Calculated properties

## Au4Ru (R-3m, No. 166), ε_biax = -0.75% in the (0001) plane
GGA-PBE results
cell parameter a: 2.851 Å
cell length c: 36.28 Å
ρ: 17.34 g/cm³
mean NN distance: 2.834 Å
shortest Au–neighbor distance in the first coordination shell: 2.822 Å
first-shell Au bond distance (max.): 3.016 Å

## rock-salt vanadium mononitride
PW91 results
bulk modulus B0: 319 GPa
measured: VN (Fm-3m): bulk modulus = 267.7 GPa (film, from elastic constants measured by line-focus acoustic microscopy)

## AlAs3In2SbTi (Cm, No. 8)
GGA-PBEsol results
E_f: -0.14 eV atom⁻¹

## CsSSeTi (Pmm2, No. 25)
PET-OMat-S (machine-learned potential) results
E_f: -1.03 eV atom⁻¹

## Ge2S2Sc2Te3 (Cm, No. 8), 1.5 GPa
r²SCAN results
first-shell Sc bond distance (max.): 2.988 Å
relative volume variation: -3.368 %

## SrPbSn2O6 (Amm2), +3% uniaxial strain along [010]
GGA-PBE results
cell parameter a: 4.153 Å
lattice constant b: 8.459 Å
cell length c: 8.099 Å
ρ: 7.334 g/cm³
mean NN distance: 2.185 Å
shortest Sn–neighbor distance in the first coordination shell: 2.056 Å

## Au9Ag2CuIn3 (P3m1), at 6 GPa
GGA-PBE results
V/N: 19.6 Å³ per atom

## Li6CSe (P-6m2), at 3 GPa
SevenNet-l3i5 (machine-learned potential) results
V/N: 13.1 Å³ per atom

## SnGeO4 (Pnc2)
MACE-MPA-0 (machine-learned potential) results
E_f: -1.74 eV atom⁻¹

## BaBiNaO6Ti (F-43m, No. 216)
GGA-PBE results
calculated energy band gap: 0.67 eV

## CuSb2Si (P4/mmm, No. 123)
GGA-PBE results
average DOS within approximately ±0.2 eV of the Fermi level: 0.495 states/eV per atom

## InGaAs2 (P3m1)
GGA-PBE results
frequency of the lowest Γ-point optical mode (negative values denote imaginary frequencies): 45.69 cm⁻¹

## Ge3N8SiSn2 (Cm, No. 8), +1.5% equibiaxial strain in (001), other strain components zero
GGA-PBEsol results
frequency of the lowest Γ-point optical mode (negative values denote imaginary frequencies): 120.8 cm⁻¹

## Ba2O6RuSn (P4/mmm, No. 123), ε_[100] = +2%, uniaxial
revTPSS results
net spin moment: 0.22 Bohr magnetons per atom

## wurtzite indium(III) phosphide
MS2 results
V/N: 25.7 Å³ per atom
measured: InP (F-43m): volume = 25.03 Å³/atom (diffraction)

## AlIn2Sb3 (P3m1, No. 156), ε_[11-20] = +2%, uniaxial
GGA-PBE results
V/N: 35.0 Å³ per atom

## TiGe (F-43m), on the lattice of SnGe
HSE results
calculated energy band gap: 0.85 eV

## orthorhombic copper monoselenide
r²SCAN results
first-shell Cu bond distance (max.): 2.471 Å

## Ga2InP3 (R3, No. 146), 3 GPa
GGA-PBEsol results
calculated energy band gap: 1.04 eV

## AsClTa, 2D form
r²SCAN results
remark: without LO-TO splitting
highest optical phonon frequency at Γ: 312 cm⁻¹

## Ti2GeSi3 (Aem2)
GGA-PBEsol results
average DOS within approximately ±0.4 eV of the Fermi level: 0.764 states/eV per atom

## WMoS2Se2 (P-6m2), -1.5% biaxial strain in the (0001) plane
PBE+D3(BJ) results
E(ε) − E(0): 7.045 meV/atom
average of the two in-plane principal stresses (tension taken as positive): -4.080 GPa

## rutile (titania)
GGA-PBEsol results
frequency of the lowest Γ-point optical mode (negative values denote imaginary frequencies): 89.35 cm⁻¹

## YScIn4N6 (Cm)
PET-OMAD-S (machine-learned potential) results
remark: without LO-TO splitting
highest optical phonon frequency at Γ: 570 cm⁻¹

## B6N5P (P-6m2)
GFN1-xTB (tight binding) results
remark: without LO-TO splitting
highest optical phonon frequency at Γ: 2028 cm⁻¹

## Ca2SbSn (Amm2, No. 38)
GGA-PBEsol results
ρ: 4.604 g/cm³
mean NN distance: 3.098 Å
cell parameter a: 4.222 Å
lattice constant b: 4.703 Å
cell length c: 11.65 Å
average Sn-site bond length (9 nearest neighbors): 3.229 Å

## Sn2GeSeTe2 (P3m1)
HSE06@PBE results
remark: doubtful: the gap is so narrow that the bands may be crossed or inverted
calculated lowest direct band-gap energy E_dir: 0.132 eV

## CrN2Ru2Ti (P4mm, No. 99)
LDA results
calculated energy band gap: 0.00 eV

## perovskite-type BInSc3
PW91 results
average DOS within approximately ±0.2 eV of the Fermi level: 0.942 states/eV per atom

## barium tin oxide (Pm-3m, No. 221), 8 GPa
GGA-PBEsol results
ρ: 7.488 g/cm³
mean NN distance: 2.204 Å
average Sn-site bond length (6 nearest neighbors): 2.035 Å
measured: BaSnO3 (Pm-3m) at ambient pressure: density = 7.24 g/cm³

## In7N2P3As2 (Imm2)
GGA-PBEsol results
ρ: 5.576 g/cm³
mean NN distance: 2.420 Å
cell parameter a: 4.029 Å
lattice constant b: 4.032 Å
cell length c: 39.40 Å
d_avg (In site to first-shell neighbours): 2.426 Å

## CoGeRuSi (Pm, No. 6)
GGA-PBEsol results
average DOS within approximately ±0.2 eV of the Fermi level: 0.606 states/eV per atom
spin polarization around the Fermi energy: -19.94 %
largest on-site spin moment: 0.535 μ_B